Computed values

rhombohedral YSbSe$_{3}$ (No. 160) was studied in HSE06, where its calculated direct band gap equals 1.29 eV and its calculated band gap including spin-orbit coupling equals 1.06 eV.

Within HSE06, Cl6LiRb2Sb (Fm-3m) is found to have a calculated direct band gap of 4.19 eV and a calculated band gap including spin-orbit coupling of 3.51 eV.

monoclinic Co$_{2}$P$_{5}$O$_{16}$ (No. 13) was studied in HSE06, where its calculated direct band gap equals 0.46 eV, its density ρ equals 2.72 g cm⁻³ and its decomposition energy ΔE$_{d}$ (compound minus competing phases) equals 89 meV/atom.

monoclinic ZnBeSi$_{2}$N$_{4}$ (No. 7) was studied in HSE06, where its calculated direct band gap equals 6.16 eV.

trigonal ZnHfN$_{2}$ (No. 156) was studied in HSE06, where its calculated direct band gap equals 3.69 eV, its calculated band gap including spin-orbit coupling equals 3.31 eV, its density ρ equals 9.33 g cm⁻³ and its decomposition energy ΔE$_{d}$ (compound minus competing phases) equals -45 meV/atom.

trigonal Rb$_{3}$LaSb$_{2}$O$_{6}$ (No. 164) was studied in HSE06, where its calculated direct band gap equals 4.34 eV, its density ρ equals 4.69 g cm⁻³ and its decomposition energy ΔE$_{d}$ (compound minus competing phases) equals -55 meV/atom.

Within HSE06, Cs2NbSCl5 (I4mm) is found to have a calculated direct band gap of 3.06 eV.

Within HSE06, Cu2BeSnSe4 (I-4) is found to have a calculated direct band gap of 1.20 eV and a calculated band gap including spin-orbit coupling of 1.11 eV.

Within HSE06, rhombohedral CaZrO$_{3}$ (No. 148) is found to have a calculated direct band gap of 6.60 eV, a calculated band gap including spin-orbit coupling of 6.56 eV, a density ρ of 4.37 g cm⁻³ and a decomposition energy ΔE$_{d}$ (compound minus competing phases) of 7 meV/atom. As measured, CaZrO3 (perovskite type, Pnma) has a density of 4.621 g/cm³ (X-ray cell volume).

rhombohedral Bi$_{2}$GeTe$_{4}$ (No. 166) was studied in HSE06, where its calculated direct band gap equals 1.09 eV and its calculated band gap including spin-orbit coupling equals 0.10 eV. Experimentally, it has a band gap of 0.18 eV.

monoclinic Mg$_{2}$VN$_{3}$ (No. 9) was studied in HSE06, where its calculated direct band gap equals 3.00 eV.

Within HSE06, defect chalcopyrite MnGa$_{2}$S$_{4}$ is found to have a calculated direct band gap of 3.52 eV and a calculated band gap including spin-orbit coupling of 3.51 eV. In the lab, it shows a band gap of 3.75 eV (single crystal, along c, spectroscopic ellipsometry) and a band gap of 3.47 eV (single crystal, in the basal plane, spectroscopic ellipsometry).

Within r2SCAN+rVV10, orthorhombic K$_{2}$SnSe$_{3}$ (No. 64) is found to have a calculated direct band gap of 1.87 eV.

monoclinic Ag$_{2}$Ga$_{2}$TeSe$_{3}$ (No. 5) was studied in HSE06, where its calculated direct band gap equals 1.37 eV.

rhombohedral CsHf$_{2}$(AsO$_{4}$)$_{3}$ (No. 167) was studied in HSE06, where its calculated direct band gap equals 6.48 eV.

Within HSE06+D3, tetragonal LiInTe$_{2}$ (No. 122) is found to have a calculated direct band gap of 2.47 eV, a calculated band gap including spin-orbit coupling of 2.16 eV, a density ρ of 5.08 g cm⁻³ and a decomposition energy ΔE$_{d}$ (compound minus competing phases) of -23 meV/atom. Measurements on it find a band gap of 1.46 eV (chalcopyrite), a band gap of 1.5 eV (tetragonal, direct) and a density of 4.87 g/cm³ (tetragonal).